- (11-20)-oriented BaMgAuAg surface [No. 160], t_film = 9.5 Å: DFT (LDA) density of states within about 0.2 eV of the Fermi level 0.503 states/eV per atom
- chromic iodide (CrI3) [No. 162], neutral interstitial H, 24-atom cell, Cr-rich growth conditions: r2SCAN+rVV10 formation energy 1.2 eV
- NbZn2Ga [No. 123], neutral Nb-on-Ga antisite, 32-atom simulation cell, with respect to the elemental phases: r2SCAN+SOC formation energy 1.7 eV
- (10-10)-oriented Ta3V3Rh2 surface [No. 155], t_film = 10.0 Å: MACE-MPA-0 (machine-learned potential) surface energy 2.5 J/m2
- Mg14CrGa [No. 187], neutral Mg-site vacancy (next to 2 Ga and 10 Mg), 32-atom supercell: DFT (r2SCAN) mean outward shift of the defect site's first shell of neighbours -0.042 Å, largest shift of a host atom 0.164 Å
- MgIn2O4 [Imma], Cd substituting for In (6-fold site), 1 in 8: DFT (r2SCAN) lattice constant a 6.269 Å, lattice constant b 6.360 Å, lattice constant c 8.845 Å, mean distance from the doped site to its 6 nearest neighbours 2.226 Å, change in volume per atom 0.490 %
- Ga2SeS [No. 160], nanosheet, 3-layer slab: PBE0@PBE calculated band gap 2.9 eV
- PdCu3Au [Cm]: DFT (r2SCAN) (remark: doubtful) energy of mixing from PdCu4 and PdAu4 in the I4/m structure -16.92 meV/atom
- Ba3CrN3 [No. 176]: WC calculated band gap 0.0 eV
- scheelite-type scandium orthovanadate [No. 88], substitutional Mn on the vanadium site, 1 of 4 replaced: MS-B86bl calculated widest gap near the Fermi level 1.726 eV, calculated gap between filled and empty levels 1.726 eV [lab value: undoped ScVO4 (I41/amd): optical gap 3.49 eV (77 K, lowest band of the luminescence excitation spectrum)]
- Rb2BaCd2Se3S [No. 8]: DFT (r2SCAN) volume 34 Å³/atom
- cesium tetrahydroborate (CsBH4) [No. 216], (001) face, t_film = 10.8 Å: HLE17 ionization potential 8.1 eV
- Hf2CuGe [P21/m], (010) surface, 11.2 Å film: HSEsol density of states within about 0.2 eV of the Fermi level 0.612 states/eV per atom
- B2 CoFe [No. 221], substitutional Rh on the Co site, 1 of 16 replaced: optPBE-vdW density of states within about 0.4 eV of the Fermi level 0.932 states/eV per atom, spin polarisation near the Fermi level -67.06 %, net spin moment of the cell 70.81 μB, largest spin moment on one atom 2.761 μB
- Mg3YNi8 [No. 160]: HISS density of states within about 0.4 eV of the Fermi level 0.521 states/eV per atom
- La3PAs2 [Immm], (001) surface, 6.4 Å film: BEEF-vdW surface energy 1.2 J/m2
- CdZn3Se3Te [No. 160], substitutional Ag on the Cd site, 1 of 4 replaced: hybrid DFT (HSE06) (remark: doubtful: it includes the strain energy of another functional's geometry) substitution energy 2.0 eV
- NiPtO3 [R-3], (11-20) surface, 5.1 Å film: HISS (remark: not the ground state) electron affinity 6.1 eV
- potassium biselenite (KHSeO3) [No. 2], substitutional Cl on the O site (next to 1 H and 1 Se), 1 of 12 replaced: DFT-PBEsol (remark: doubtful) calculated widest gap near the Fermi level 2.160 eV
- SrPdPO5 [No. 15], substitutional Ag on the Pd site, 1 of 4 replaced: r2SCAN+rVV10 (remark: doubtful: a missing or small moment may come from starting with too little spin, or none) density of states within about 0.4 eV of the Fermi level 0.255 states/eV per atom
- dinickel orthosilicate spinel, substitutional Cu on the Ni site, 1 of 8 replaced: hybrid DFT (HSE06) calculated widest gap near the Fermi level 2.760 eV, calculated gap between filled and empty levels 2.760 eV, net spin moment of the cell 15 μB, largest spin moment on one atom 1.743 μB
- SrNi2Zn3 [P6/mmm]: hybrid DFT (HSE06) elastic constant C33 136.2 GPa, elastic constant C44 42.27 GPa, Poisson's ratio (Hill average) 0.308, longitudinal speed of sound in a polycrystal 4.349 km/s, transverse speed of sound in a polycrystal 2.291 km/s, elastic Debye temperature 297.1 K
- Cs2LiAgBr4 [No. 99]: r2SCAN+D3(BJ) hole mass (harmonic mean over directions) 1.081 m_e
- (001)-oriented Ti2Mo surface [No. 139], t_film = 9.4 Å: DFT (r2SCAN) mean distance to the nearest neighbour 2.671 Å, distance between the film's outermost nuclei 7.528 Å, shortest distance between two atoms 2.646 Å